Calculated properties

Crystal	Space group	System	experimental value	Method	Volume [Å³ per atom]
tetragonal Ag1 Cu5	P4/mmm	uniaxial strain ε = -0.75% along [110]	-	PET-OMAD-S (machine-learned potential)	12.3
B8 AlAs	-	biaxially strained by -2.4% in the (0001) plane	unstrained AlAs (F-43m): volume = 22.67 Å³/atom (diffraction)	r2SCAN	17.5
InAlO3	R3m	+1% uniaxial strain along [11-20]	-	PBEsol+D3(BJ)	11.0
trigonal Ge3 Si1 Sn2	P3m1	-	-	TPSS	27.0
cubic Cd1 Ir1 Rh1 Ti1	F-43m	-	-	r2SCAN+SOC	15.4
CuAu2AsSe4	I-42m	-	-	PBEsol	23.7
tetragonal Mn1 Ta5	P4/mmm	-	-	PBEsol	16.4
cubic Cu1 In1 Pd1 Y1	F-43m	-	-	PBEsol	18.3
tetragonal Al1 Ge5 Ni4 Pt2	I4/mmm	-	-	HSE06	13.4
ScPdAg	P63/mmc	-	-	r2SCAN	17.7
monoclinic Ga2 Sb1 Se3 Te1	Cm	-	-	r2SCAN	28.1
monoclinic Bi1 Li3 Mg2 O6	C2/m	-	-	r2SCAN-L	9.9
tetragonal Si7 Sn1	P-4m2	-	-	PET-MAD-S 1.6 (machine-learned potential)	21.8
TiNbC	I41md	-	-	r2SCAN	13.6
rock-salt LaSb	Fm-3m	-	volume = 34.17 Å³/atom (diffraction)	LDA	32.8
tetragonal Cd2 Ge1 P4 Si1	I-4	-	-	HSE06	21.9
delafossite PdCoO2	-	-	-	LDA+U	9.7
černýite (Cu2CdSnS4)	-	-	-	MACE-MPA-0 (machine-learned potential)	21.8
monoclinic Ni1 V4	C2/m	-	-	HSE06	12.4
tetragonal Ba2 Ge1 O6 Zr1	P4/mmm	-	-	MACE-MPA-0 (machine-learned potential)	14.1
monoclinic Al1 As3 Ga1 In2 Sb1	Cm	-	-	r2SCAN	27.1
Po3TeCl4	Cm	-	-	HSE06+D3(BJ)	29.3
θ-TaN	P-6m2	-	volume = 10.78 Å³/atom (diffraction)	HSE06	10.7
wurtzite MgTe	-	-	volume = 32.42 Å³/atom (diffraction)	PET-MAD-S 1.6 (machine-learned potential)	33.8
Fe2Co	I4/mmm	-	-	HISS	12.0
tetragonal Ca1 Pd2 Si2 Sr1	P4mm	-	-	vdW-DF-C09	21.2
AlGa2P2Sb	Cm	+2% biaxial strain in the (100) plane	-	PBEsol	23.4
orthorhombic K2 Li2 Sn1 Te4	Fmm2	biaxially strained by +3.6% in the (001) plane	-	MACE-MPA-0+D3(BJ) (machine-learned potential)	32.6
In2Ga2P2SbAs	P2	-	-	LDA	24.7
β-InSe	P63/mmc	-	-	rVV10	30.9
rhombohedral Cd1 In1 Sb1 Se1	R3m	-	-	PET-OMAD-S (machine-learned potential)	31.5
orthorhombic Cd1 N1 Zr3	Pmmm	-	-	r2SCAN	18.7